* LaYO3 (space group P3m1), +1.5% uniaxial strain along [0001], other dimensions held: SCAN average electron effective mass 1.00 m_0
* NaPbI₃ (sodium lead iodide) (space group Pm-3m, cubic): MS2 E_form -0.8 eV/atom
* HfWCSi (space group R3m, rhombohedral): MACE-MPA-0 (machine-learned potential) bulk modulus K 139 GPa
* ordered Sc₀.₅Al₀.₅N (space group P4/mmm, tetragonal): PBE volume per atom 10 A^3/atom
* ordered Sn₀.₂₅Si₀.₇₅O₂ (space group Immm, orthorhombic), (010) plane strained biaxially by -3%: PBEsol (remark: without LO-TO splitting) highest Γ-point phonon frequency 1014 cm-1
* Mo₂Nb₂CP₃ (space group P3m1, trigonal): vdW-DF volume per atom 15 A^3/atom
* chalcopyrite NaPN₂: PBE volume per atom 11 A^3/atom; vs lab value: volume = 10.78 Å³/atom (diffraction)
* W₂SnS₃Se₃, freestanding sheet: r2SCAN electronic density of states near the Fermi level (within about 0.2 eV) 0.466 states/eV per atom